DFT results

According to HSE06, LaAuIn5 [P4/mmm, no. 123] has a calculated band gap of 0.00 eV.
At the PBEsol level, Mo5Al [Cmmm, no. 65] (same cell size and shape as Nb5Al) shows a density of states within about 0.2 eV of the Fermi level of 1.015 states/eV per atom, a Drude plasma energy (mean over directions) of 4.289 eV and a resistivity times mean free path, ρλ (mean over directions) of 10.19 10⁻¹⁶ Ω m².
According to HSE06, ScInBiO2 [I4mm, no. 107] (ε_biax = +1.2% in the (001) plane) has a calculated band gap of 0.00 eV.
At the PBEsol+DMFT level, Sn2WMoS8 [P3m1, no. 156] shows a largest lasting moment of a d shell in the paramagnet of 0.000 μB, a largest instantaneous moment of a d shell of 1.756 μB and a mass enhancement of the quasiparticles of 1.043.
According to optB86b-vdW, Sn2SSeTe2 [P3m1, no. 156] (ε_biax = -1% in the (0001) plane) has a volume of 27.4 Å³/atom.
According to r2SCAN, ZrMo3C2N2 [Pmmm, no. 47] (same cell size and shape as ZrNb3C2N2) has a density of states within about 0.2 eV of the Fermi level of 0.656 states/eV per atom.
At the PBEsol level, CdTiTa [P4/nmm, no. 129] (remark: without LO-TO splitting) shows a highest zone-center phonon frequency of 248 cm-1.
At the r2SCAN+rVV10 level, Fe2Ni2Al [R-3m, no. 166] shows a volume of 11.5 Å³/atom.
According to r2SCAN+D3(BJ)-ATM, rubidium tetrafluoroaurate [Immm, no. 71] has a volume of 16.7 Å³/atom. In experiments on RbAuF4 (I4/mcm), the volume is 18.86 Å³/atom (diffraction).
At the GW (G0W0@HSE06) level, B2NP [R3m, no. 160] (ε_biax = +4.5% in the (10-10) plane) shows a calculated band gap of 0.98 eV.
According to LDA, MgY2HfO6 [R-3, no. 148] has a formation energy of -3.68 eV/atom.
According to CHGNet 0.3.0 (machine-learned potential), yttrium niobate [P2/c, no. 13] (remark: without LO-TO splitting) has a highest zone-center phonon frequency of 739 cm-1. Experimentally, YNbO4 (M fergusonite (monoclinic), C2/c) has a highest zone-centre phonon of 815 cm⁻¹ (powder, Raman-active modes only, Raman spectroscopy).
At the PBEsol level, In3Zn [Pm-3m, no. 221] shows a lowest optical phonon at the zone centre (negative if imaginary) of 49.33 cm⁻¹.
At the r2SCAN level, Hg2Ge2N3As [C2, no. 5] shows a volume of 16.5 Å³/atom.
According to r2SCAN, ordered GaP0.8As0.2 [Imm2, no. 44] has a volume of 20.7 Å³/atom.
At the LDA level, GeSi3 [I-42d] (+3% uniaxial strain along [100], other dimensions held) shows an energy relative to the unstrained cell of 8.453 meV/atom and a uniaxial stress, positive in tension of 4.433 GPa.
At the r2SCAN level, SrMgZn2Ge2 [P-3m1, no. 164] (ε_biax = -1.6% in the (0001) plane) shows a density of states within about 0.2 eV of the Fermi level of 0.114 states/eV per atom, an energy relative to the unstrained cell of 5.902 meV/atom and a mean in-plane stress, positive in tension of -2.895 GPa.
According to LDA, InGa3Al2As6 [Pmm2, no. 25] has a volume of 23.1 Å³/atom.
At the PET-OMat-S (machine-learned potential) level, Ti2VC2 [R-3m, no. 166] shows a formation energy of -0.66 eV/atom.
According to TASK, VRuP [F-43m, no. 216] (same cell size and shape as VRuAs) has a calculated band gap of 0.55 eV.
According to HSE06, NiAuPb2 [P-3m1, no. 164] (ε_biax = -2.4% in the (10-10) plane) has a density of states within about 0.2 eV of the Fermi level of 0.423 states/eV per atom, a mean Fermi velocity of 9.258 10⁵ m/s and a mean in-plane stress, positive in tension of -2.203 GPa.
At the PBEsol level, Al2Ni3In [R-3m] (remark: without LO-TO splitting) shows a highest zone-center phonon frequency of 385 cm-1.
At the HSE06 level, yttrium fluoroselenide [P4/nmm, no. 129] shows a density of 4.858 g/cm³, a mean distance to the nearest neighbour of 2.736 Å, a lattice constant a of 4.564 Å, a lattice constant c of 6.134 Å and a mean distance from the Se site to its 4 nearest neighbours of 2.793 Å.
At the GFN1-xTB (tight binding) level, ordered InP0.5As0.5 [P3m1, no. 156] shows a volume of 27.3 Å³/atom.